Calculated properties

rVV10 gives Th3P4-type La$_{3}$Se$_{4}$ a longitudinal acoustic velocity (v$_{L}$) of 3.91 km/s, a transverse sound velocity of 1.91 km/s and a characteristic Debye temperature Θ of 211 K. Measurements on it find a Debye temperature of 201 K (calorimetric, low-temperature heat capacity).

AM05 predicts that orthorhombic lanthanum rhodate has a cell volume per atom of 12.3 Å³/atom. As measured, it has a volume of 12.43 Å³/atom (294 K, diffraction).

revTPSS predicts that powellite (calcium molybdate) has a cell volume per atom of 13.0 Å³/atom. In experiments on CaMoO4 (I41/a), the volume is 12.98 Å³/atom (diffraction).

B3LYP gives rhombohedral B4C (R-3m) a calculated E$_{g}$^dir of 3.09 eV. As measured, B4C (R-3m) has a band gap of 2.0 eV (icosahedral).

PBE0 gives pyrochlore-type lanthanum zirconate a calculated E$_{g}$^dir of 6.40 eV.

optB88-vdW predicts that LiNiPO4 (Pnma) (remark: without LO-TO splitting) has a highest optical phonon frequency at Γ of 1071 cm⁻¹.

PBE0 gives γ-copper(I) chloride a heat of formation of -0.66 eV/atom. When it is measured, the formation enthalpy is -137 kJ/mol (298 K).

RPBE gives Cs2HgSn3Se8 (P212121) (remark: it relaxed far from the starting structure) a lattice constant a of 8.398 Å, a length of lattice vector b of 15.069 Å and a c lattice constant of 19.535 Å. In experiments on Cs2HgSn3Se8 (P212121), a = 7.92, b = 12.666, c = 18.538 Å (293 K, diffraction, on the paper's own axes).

HSE06 gives beta-triniobium octabromide a cell volume per atom of 28.9 Å³/atom. Experiment gives it a volume of 25.64 Å³/atom (diffraction).

r2SCAN0 predicts that geikielite (magnesium titanate) has a cell volume per atom of 10.0 Å³/atom. Experimentally, it has a volume of 10.25 Å³/atom (diffraction).

PBE+D3 gives stannite-type copper zinc germanium selenide a lattice constant a of 5.576 Å and a c lattice constant of 11.136 Å. Measurements on it find a = 5.61 Å (reported as stannite, Cu/Zn disorder likely, X-ray diffraction).

r2SCAN+rVV10 gives cesium silver antimony chloride double perovskite a lattice constant a of 10.616 Å. Experiment gives it a = 10.701 Å (powder X-ray diffraction).

r2SCAN+D4 gives thulium phosphate (TmPO$_{4}$) (No. 141) a heat of formation of -3.39 eV/atom. Experiment gives it a formation enthalpy of -1965 kJ/mol (powder, 298.15 K, oxide-melt solution calorimetry).

optB86b-vdW predicts that cubic GaV$_{4}$S$_{8}$ has a magnetization M of 0.08 μ_B/atom. Measurements on GaV4S8 (F-43m) find a saturation moment per atom of 0.062 μB.

r2SCAN0 gives hardystonite (Ca$_{2}$ZnSi$_{2}$O$_{7}$) an ε$_{∞}$ of 2.68.

HSE06+D3 predicts that kotoite-type magnesium orthoborate (remark: of the electrons alone, at long wavelengths) has a refractive index n of 1.65 and a linear birefringence of 0.0206. In the lab, it shows a refractive index of 1.652 (single crystal, at 589 nm, least principal value).